According to r²SCAN, orthorhombic dirubidium trisulfide (Rb2S3) (space group Cmc2_1, No. 36) has a refractive index for light polarized along the a axis of 2.080, a nb of 1.771 and a n (E ∥ c) of 1.873.
At the r2SCAN and r2SCAN+rVV10 level, rhombohedral CaLaAsS (space group R3m, No. 160) shows a no of 2.907 and a n (E ∥ c) of 2.694.
At the r2SCAN and r2SCAN+rVV10 level, tetragonal ordered Mg0.25Hg0.5Cd0.25Te (space group I-42m, No. 121) shows a no of 3.003 and a n (E ∥ c) of 2.948.
According to r²SCAN, monoclinic ZnInGaTe2Se2 (space group C2, No. 5) has a nb of 2.763, a RI for light linearly polarised in the direction θ = 23° (from z), φ = 180° (from x) of 2.795 and a RI for light linearly polarised in the direction θ = 67° (from z), φ = 0° (from x) of 2.818.
According to r²SCAN, monoclinic Bi10O12(SeO4)3 (space group C2, No. 5) has a RI for light linearly polarised in the direction θ = 2° (from z), φ = 180° (from x) of 2.122, a nb of 2.184 and a RI for light linearly polarised in the direction θ = 88° (from z), φ = 0° (from x) of 2.230.
According to r²SCAN, NiO2 (space group P63mc) has a no of 3.646 and a n (E ∥ c) of 2.091.
According to r²SCAN, tetragonal Y2CrO6 (space group I-42m, No. 121) has a no of 2.022 and a n (E ∥ c) of 1.997.
According to r²SCAN, monoclinic aluminum orthophosphate (AlPO4) (space group C2, No. 5) has a RI for light linearly polarised in the direction θ = 41° (from z), φ = 180° (from x) of 1.417, a RI for light linearly polarised in the direction θ = 49° (from z), φ = 0° (from x) of 1.424 and a nb of 1.426. Experimentally, AlPO4 (P3221) has a refractive index of 1.5235 (at 589 nm, in the basal plane, mineralogical optical data).
At the r²SCAN level, CoAsS (space group Pca21) shows a refractive index for light polarized along the a axis of 4.312, a nb of 4.291 and a n (E ∥ c) of 4.314.
At the r²SCAN level, tetragonal cadmium indium selenide (CdIn2Se4) (space group I-42m, No. 121) shows a no of 2.620 and a n (E ∥ c) of 2.582.
At the r2SCAN and r2SCAN+rVV10 level, tetragonal Ba2Ca2SbAsO (space group I4mm, No. 107) shows a no of 2.879 and a n (E ∥ c) of 2.598.
According to r2SCAN and r2SCAN+rVV10, monoclinic Ga2Te2Se (space group Cc, No. 9) has a RI for light linearly polarised in the direction θ = 68° (from z), φ = 0° (from x) of 2.793, a nb of 2.866 and a RI for light linearly polarised in the direction θ = 22° (from z), φ = 180° (from x) of 2.922.
At the r²SCAN level, trigonal strontium closo-dodecaborate (SrB12H12) (space group P31c, No. 159) shows a no of 1.713 and a n (E ∥ c) of 1.723.
According to r2SCAN and r2SCAN+rVV10, tetragonal MgBeSn2As4 (space group I-4, No. 82) has a no of 3.312 and a n (E ∥ c) of 3.306.
According to r²SCAN, ZnAlON (space group Pca21) has a refractive index for light polarized along the a axis of 2.106, a nb of 1.936 and a n (E ∥ c) of 2.124.
According to r²SCAN, pyrargyrite (Ag3SbS3) (space group R3c) has a no of 2.873 and a n (E ∥ c) of 2.684. In experiments on it, the refractive index is 3.084 (pyrargyrite, single crystal, at 670.8 nm, in the basal plane, 298 K) and the refractive index is 2.881 (at 671 nm, along c, lithium light).
According to r²SCAN, orthorhombic Sr5(BO3)3Cl (space group C222_1, No. 20) has a refractive index for light polarized along the a axis of 1.725, a nb of 1.708 and a n (E ∥ c) of 1.702.
According to r²SCAN, trigonal CaAlSiH (space group P3m1, No. 156) has a no of 3.572 and a n (E ∥ c) of 3.288.
At the r²SCAN level, monoclinic ScSnF7 (space group P2_1, No. 4) shows a RI for light linearly polarised in the direction θ = 87° (from z), φ = 180° (from x) of 1.518, a RI for light linearly polarised in the direction θ = 3° (from z), φ = 0° (from x) of 1.532 and a nb of 1.540.
According to r²SCAN, chalcopyrite BeGeP2 has a no of 3.096 and a n (E ∥ c) of 3.088.
According to r²SCAN, TmAl3(BO3)4 (space group R32) has a no of 1.775 and a n (E ∥ c) of 1.702.
According to r²SCAN, tetragonal calcium hexafluoroarsenate (Ca(AsF6)2) (space group I-42d, No. 122) has a no of 1.343 and a n (E ∥ c) of 1.362.
At the r²SCAN level, tetragonal HgBeTe2 (space group P-4m2, No. 115) shows a no of 3.069 and a n (E ∥ c) of 3.134.
According to r²SCAN, orthorhombic magnesium tellurite molybdate (MgMoTeO6) (space group P2_12_12, No. 18) has a refractive index for light polarized along the a axis of 2.110, a nb of 2.178 and a n (E ∥ c) of 1.866.
At the r2SCAN and r2SCAN+rVV10 level, orthorhombic bismuthyl nitrate (BiO(NO3)) (space group Aem2, No. 39) shows a refractive index for light polarized along the a axis of 1.943, a nb of 2.126 and a n (E ∥ c) of 1.963.
At the r²SCAN level, orthorhombic Zn2TiON2 (space group Cmc2_1, No. 36) shows a refractive index for light polarized along the a axis of 2.599, a nb of 2.339 and a n (E ∥ c) of 2.318.
At the r²SCAN level, Ba2Sr3CaMg2Si4O16 (space group Pm) shows a n (E ∥ c) of 1.761, a nb of 1.761 and a refractive index for light polarized along the a axis of 1.802.
At the r²SCAN level, monoclinic CaHfGe2O7 (space group C2, No. 5) shows a RI for light linearly polarised in the direction θ = 30° (from z), φ = 180° (from x) of 1.816, a nb of 1.832 and a RI for light linearly polarised in the direction θ = 60° (from z), φ = 0° (from x) of 1.850.
According to r2SCAN and r2SCAN+rVV10, Al2BiAs (space group I-42d) has a no of 3.320 and a n (E ∥ c) of 3.335.
At the r²SCAN level, rhombohedral AuScS2 (space group R3m, No. 160) shows a no of 3.017 and a n (E ∥ c) of 3.384.
According to r2SCAN and r2SCAN+rVV10, orthorhombic ordered MgSe0.75S0.25 (space group Pmn2_1, No. 31) has a refractive index for light polarized along the a axis of 2.024, a nb of 2.023 and a n (E ∥ c) of 2.048.
According to r²SCAN, GeO2N (space group Pm) has a RI for light linearly polarised in the direction θ = 8° (from z), φ = 180° (from x) of 1.519, a RI for light linearly polarised in the direction θ = 82° (from z), φ = 0° (from x) of 1.632 and a nb of 1.666.